Simulation summary

LDA gives Cd3SnS4 (space group I-42m) a computed smallest direct gap of 1.607 eV.

RS-DDH predicts that CsK3Zn2Se4 (space group Cm) has a computed smallest direct gap of 3.794 eV.

LDA predicts that TiSi2C3 (space group P3m1) (at p = 5 GPa) has a computed smallest direct gap of 1.099 eV.

rVV10 predicts that ZnAt2 (space group P-3m1) has a computed smallest direct gap of 0.980 eV.

HSE06 gives HgZn4Te5 (space group I-4m2) (+1.2% shear strain between [100] and [001]) a computed smallest direct gap of 1.530 eV, an energy relative to the unstrained cell of 0.401 meV/atom and a shear stress of 0.355 GPa.

DD-RSH-CAM gives FrK2F3 (space group P-3m1) ([0001] axis strained uniaxially by +1.2%) (remark: doubtful: the differences between the cells may be largely numerical noise or rounding) a computed smallest direct gap of 11.02 eV.

MS-B86bl gives HgGa4P4Se (space group R3m) (on the lattice of HgGa4As4Se) a computed smallest direct gap of 0.495 eV.

HSE06 gives RbLi2CuS2 (space group I4/mmm) a computed smallest direct gap of 4.165 eV.

In the lab, Mg3NSb (Pm-3m) shows a smallest direct gap of 1.3 eV (film, 295 K, optical absorption onset). HSE06 predicts that antiperovskite Mg3NSb ((001) in-plane biaxial strain of -0.8%) has a computed smallest direct gap of 1.506 eV.

HISS gives GaAl3N3P (space group Cm) a computed smallest direct gap of 1.332 eV.

HSE06 gives W2SeS2Te (space group Cm) (uniaxially strained by +1% along [001], zero transverse strain) a computed smallest direct gap of 0.947 eV.

r2SCAN predicts that GaGeP (space group P3m1) has a computed smallest direct gap of 1.167 eV.

HSE06 gives Ag2ScGaSSe3 (space group P1) a computed smallest direct gap of 2.646 eV.

As measured, unstrained SrO (NaCl type, Fm-3m) has a smallest direct gap of 5.79 eV (single crystal, 2 K, direct gap at X point). HSE06 predicts that rocksalt SrO (space group Fm-3m) ([111] axis strained uniaxially by -2.4%) has a computed smallest direct gap of 4.849 eV.

WC+SOC gives MgZn2S2Se (space group P3m1) a computed smallest direct gap of 1.449 eV.

SCAN+rVV10 gives Rb2BaSrSb2 (space group P-4m2) a computed smallest direct gap of 1.341 eV.

TM gives HfZr4Se10 (space group P-3m1) ([11-20] axis strained uniaxially by +2%) a computed smallest direct gap of 0.995 eV.

HISS predicts that KAuC2 (space group P42/mmc) (-1.2% biaxial strain in the (001) plane) has a computed smallest direct gap of 3.097 eV.

HSE06 predicts that Na2YKI5Br (space group P1) (at the lattice parameters of Na2YAgI5Br) has a computed smallest direct gap of 4.503 eV.

ωB97X gives CdSb2PbO6 (space group R3) a computed smallest direct gap of 7.382 eV.

DD-r²SCANH gives Cs2SiClBr5 (space group I4mm) a computed smallest direct gap of 4.815 eV.

GLLB-SC predicts that SrH2 (space group Pnma) (at the lattice parameters of CaH2) has a computed smallest direct gap of 6.642 eV.

GW (G₀W₀@HSE06) gives Li2H6PtO6 (space group P-3) a computed smallest direct gap of 6.152 eV.

DD-r²SCANH predicts that CdMg4O5 (space group I-4m2) ([001], [100] shear strain component = +4.5%) has a computed smallest direct gap of 4.857 eV.

rev-vdW-DF2 gives Cs3RbPd2Te4 (space group C2) (at p = 1 GPa) a computed smallest direct gap of 0.904 eV.

HSE06 predicts that orthorhombic perovskite BiInO3 (space group Pna21) has a computed smallest direct gap of 4.365 eV.

PBEsol gives AlNbO4 (space group I-4m2) a computed smallest direct gap of 1.882 eV.

r²SCANh gives AgBiOSe (space group P4/nmm) a computed smallest direct gap of 1.549 eV.

HSE06 predicts that Zr2TaNb5S12 (space group P1) has a computed smallest direct gap of 1.053 eV.

In experiments on Si (Fd-3m), the smallest direct gap is 3.4 eV (300 K). r2SCAN gives hexagonal diamond Si (space group P63/mmc) a computed smallest direct gap of 1.380 eV.

MS1 gives Li2BaCaAs2 (space group P-3m1) (on the lattice of Li2BaCaP2) a computed smallest direct gap of 1.269 eV.

HSE06 gives Mg3HgO4 (space group P3m1) a computed smallest direct gap of 1.339 eV.